First-principles data

According to PBEsol, the (010) ScTa2Ru surface in Immm, no. 71 (6.7 Å thin film) has a work function of 4.44 eV.
At the r2SCAN level, the (100) surface of CaTaIr in P4/nmm (8.9 Å film) shows a work function of 3.59 eV.
At the r²SCAN+rVV10 level, VTe2 in P-3m1, no. 164 shows a N(E) within ~0.4 eV of EF of 0.722 states/eV per atom, a spin polarization near the Fermi level of 71.91 % and a maximum spin magnetic moment on a single atom of 1.618 μ_B.
According to r2SCAN, MgCd3Zn2Te2S4 in Cm, no. 8 has an E_f of -0.84 eV atom⁻¹.
At the PBEsol level, the (11-20) KLaSSe surface in R3m, no. 160 (8.6 Å thin film) shows a γ_surf of 0.64 J/m².
At the r2SCAN level, InGa4Al3As8 in Pm, no. 6 shows a cell parameter a of 7.014 Å, a unit cell dimension b of 4.048 Å and a c lattice constant of 13.43 Å.
According to HSE06+D3, a 2D form of LaFI2 in P63/mmc, no. 194 (4-layer slab) has an electron affinity of 3.36 eV.
At the r2SCAN level, WMoCrC3 in Amm2 shows a cell parameter a of 2.770 Å, a unit cell dimension b of 2.857 Å, a c lattice constant of 14.73 Å, a density of 10.48 g/cm3, a ⟨dNN⟩ of 2.127 Å and an avg. distance from Cr to its 6 NNs of 2.107 Å.
At the r2SCAN level, Cu2InSb in Pmc21 (remark: doubtful: it relaxed to a cell whose proportions differ from the given one's by over 8%) shows a shear sound speed (polycrystalline) of 1.396 km s⁻¹ and a Debye temperature from elastic wave velocities of 175.5 K.
At the PBEsol+SOC level, a neutral Ca monovacancy (next to 6 Ca and 6 Sr) in Sr2Ca4La in P3m1, no. 156 (28-atom supercell) shows a N(E) within ~0.4 eV of EF of 1.424 states/eV per atom.
At the mBEEF level, CoNi in C2/m, no. 12 shows a N(E) within ~0.2 eV of EF of 0.867 states/eV per atom, a ⟨vF⟩ of 3.370 10⁵ m/s, a spin polarization near the Fermi level of -70.86 % and a maximum spin magnetic moment on a single atom of 1.892 μ_B. As measured, CoNi (Fm-3m) has an ordered moment of 1.8 μB (for Co, neutron diffraction).
According to HSEsol, a Sr-on-Ba substitution in BaMg2AuAg in I4mm, no. 107 (on 1 of 5 sublattice sites) has a N(E) within ~0.4 eV of EF of 0.449 states/eV per atom.
At the r2SCAN level, a neutral Au vacancy (next to 6 Au, 2 Ga and 6 Mg) in Mg5Au6Ga in C2/m (24-atom cell) (remark: doubtful) shows a N(E) within ~0.4 eV of EF of 0.318 states/eV per atom.
At the LDA level, the (110) Cu2HgGeS2Te2 surface in Fmm2, no. 42 (14.5 Å thin film) (remark: doubtful: it includes the strain energy of another functional's geometry) shows a γ_surf of 0.59 J/m².
At the HISS level, the (10-10) surface of InSbTe2 in R-3m (7.7 Å film) shows an electron affinity of 4.03 eV.
According to MEAM (force field), Mn4Co5Ni in P4/mmm has a single-crystal elastic constant C11 of 159.3 GPa, a single-crystal elastic constant C12 of 199.6 GPa, a single-crystal elastic constant C13 of 169.8 GPa, a single-crystal elastic constant C33 of 200.9 GPa and a single-crystal elastic constant C44 of 93.63 GPa.
According to r2SCAN, Ni substituting for Co (next to 4 Al, 4 Co and 4 W) in TiWCo3Al3 in P-4m2 (1 in 12) has a N(E) within ~0.4 eV of EF of 0.637 states/eV per atom, a spin polarization near the Fermi level of -25.49 %, a total magnetic moment per cell of 21.94 μ_B and a maximum spin magnetic moment on a single atom of 1.780 μ_B.
At the r²SCAN+D3(BJ) level, a 2D form of HfPt2S6 in R-3, no. 148 (1-layer slab) shows a cleavage energy of 0.35 J/m².
At the r²SCAN+rVV10 level, NiGeO3 in R-3 shows a maximum spin magnetic moment on a single atom of 1.681 μ_B.
At the r²SCAN+D3(BJ) level, a sheet of GeAs2 in Pbam (1 layer) shows a calculated Eg (direct) of 1.521 eV. In the lab, bulk GeAs2 (Pbam) shows a band gap of 1.06 eV.
According to HSE06, Cd2Zn3Se5 in I-4m2, no. 119 has a cell parameter a of 4.139 Å, a c lattice constant of 29.62 Å, a density of 5.339 g/cm3, a ⟨dNN⟩ of 2.530 Å and a shortest interatomic distance of 2.484 Å.
According to r²SCAN+SOC, a Hf-on-Sc substitution (site 1 of 3) in Sc3ZrGe2C2 in P3m1, no. 156 (on 1 of 12 sublattice sites) has a N(E) within ~0.4 eV of EF of 0.247 states/eV per atom.
According to DD-r²SCANH, Cu2MnZrS4 in Fmm2, no. 42 has a calculated width of the largest electronic gap close to EF of 2.025 eV, a calculated gap between the highest occupied and lowest unoccupied levels of 2.025 eV and a maximum spin magnetic moment on a single atom of 4.233 μ_B.
According to PET-OMat-S (machine-learned potential), NbAu2 in I4/mmm has a min. optical phonon freq. at Γ (imag. as negative) of 77.18 cm^-1.